First-principles data

C14H20O2 in #2 was studied in r²SCAN+rVV10, where its calculated E_g (direct) equals 3.67 eV.

Within HSE06 hybrid DFT, garnet W2Nd3Li3O12 (remark: 4f levels left out) is found to have a calculated E_g (direct) of 4.81 eV, a calculated band gap with SOC of 4.74 eV and a calculated minimum direct band gap with spin-orbit coupling of 4.75 eV.

Within HSE06 hybrid DFT, CsRuF5 in C2/c is found to have a calculated E_g (direct) of 2.51 eV.

Ga2EuO4 in #40 was studied in HSE06 hybrid DFT, where its calculated E_g (direct) equals 1.00 eV.

Tl2CsSbCl6 in #146 was studied in HSE06 hybrid DFT, where its calculated E_g (direct) equals 3.90 eV, its calculated band gap with SOC equals 3.70 eV and its calculated minimum direct band gap with spin-orbit coupling equals 3.75 eV.

Within HSE06 hybrid DFT, Mo3Fe2AgO12 in #2 is found to have a calculated E_g (direct) of 1.19 eV.

cubic lead hafnium oxide was studied in HSE06 hybrid DFT, where its calculated E_g (direct) equals 3.50 eV, its calculated band gap with SOC equals 3.12 eV and its calculated minimum direct band gap with spin-orbit coupling equals 3.12 eV. In the lab, PbHfO3 (perovskite, Pbam) shows a band gap of 3.4 eV (optical measurement).

Within HSE06 hybrid DFT, TiCe2Li3Se6 in #12 is found to have a calculated E_g (direct) of 2.32 eV.

Within HSE06 hybrid DFT, C13H19N3O5 in #4 is found to have a calculated E_g (direct) of 4.20 eV and a calculated band gap with SOC of 4.17 eV.

Within HSE06 hybrid DFT, C38H32As2 in C2 is found to have a calculated E_g (direct) of 4.45 eV and a calculated band gap with SOC of 4.42 eV.

Tm2S2ICl in #25 was studied in HSE06 hybrid DFT (remark: 4f levels left out), where its calculated E_g (direct) equals 3.49 eV, its calculated band gap with SOC equals 3.35 eV and its calculated minimum direct band gap with spin-orbit coupling equals 3.35 eV.

NpRbI4 in #2 was studied in HSE06 hybrid DFT, where its calculated E_g (direct) equals 2.78 eV.

Within HSE06 hybrid DFT, La2GeAt2 in #164 is found to have a calculated E_g (direct) of 0.74 eV, a calculated band gap with SOC of 0.33 eV and a calculated minimum direct band gap with spin-orbit coupling of 0.66 eV.

Tl3RbCl4 in #65 was studied in HSE06 hybrid DFT, where its calculated E_g (direct) equals 3.41 eV, its calculated band gap with SOC equals 3.11 eV and its calculated minimum direct band gap with spin-orbit coupling equals 3.11 eV.

USr2O5 in #14 was studied in HSE06 hybrid DFT, where its calculated E_g (direct) equals 4.11 eV, its calculated band gap with SOC equals 3.73 eV and its calculated minimum direct band gap with spin-orbit coupling equals 3.73 eV.

Bi2CdFr4 in #166 was studied in HSE06 hybrid DFT, where its calculated E_g (direct) equals 0.85 eV, its calculated band gap with SOC equals 0.34 eV and its calculated minimum direct band gap with spin-orbit coupling equals 0.34 eV.

Within HSE06 hybrid DFT, C18H18N2 in #2 is found to have a calculated E_g (direct) of 3.51 eV and a calculated band gap with SOC of 3.44 eV.

Within r²SCAN+U, NiHg2TeO6 in #148 is found to have a calculated E_g (direct) of 0.83 eV and a calculated band gap with SOC of 0.76 eV.

Within r2SCAN meta-GGA, Al3EuCaO7 in #4 is found to have a calculated E_g (direct) of 0.66 eV.

Na4BeAlSi4O12Cl in I-4 was studied in HSE06 hybrid DFT, where its calculated E_g (direct) equals 6.54 eV and its calculated band gap with SOC equals 6.44 eV.

Within HSE06 hybrid DFT, InFeKF6 in #15 is found to have a calculated E_g (direct) of 2.93 eV.

Within HSE06 hybrid DFT, nickel orthoarsenate (Ni3(AsO4)2) in #2 is found to have a calculated E_g (direct) of 4.11 eV.

RbBaPS4 in Pnma was studied in HSE06 hybrid DFT, where its calculated E_g (direct) equals 3.28 eV and its calculated band gap with SOC equals 3.26 eV.

Within HSE06 hybrid DFT, RbCu2MoBr8 in P-1 is found to have a calculated E_g (direct) of 1.33 eV.

Within HSE06 hybrid DFT, GaScMgCl6 in #163 is found to have a calculated E_g (direct) of 3.94 eV and a calculated band gap with SOC of 3.78 eV.

VInTlBr6 in #163 was studied in r²SCAN+U+rVV10, where its calculated E_g (direct) equals 1.93 eV and its calculated band gap with SOC equals 1.86 eV.

Within HSE06 hybrid DFT, KSi2P3 in C2/c is found to have a calculated E_g (direct) of 1.77 eV and a calculated band gap with SOC of 1.68 eV.

Within r²SCAN+U, Mo2CaO4 in #8 is found to have a calculated E_g (direct) of 2.72 eV.

Na2Nb2MoS6 in R32 was studied in r2SCAN meta-GGA, where its calculated E_g (direct) equals 1.24 eV.

Within HSE06 hybrid DFT, Ba2YFeO5 in Cmc21 is found to have a calculated E_g (direct) of 4.28 eV.

Within HSE06 hybrid DFT, MoO2Cl2·H2O in #31 is found to have a calculated E_g (direct) of 3.49 eV and a calculated band gap with SOC of 3.48 eV.

Within HSE06 hybrid DFT, PbSeCl in C2/m is found to have a calculated E_g (direct) of 1.76 eV, a calculated band gap with SOC of 1.43 eV and a calculated minimum direct band gap with spin-orbit coupling of 1.47 eV.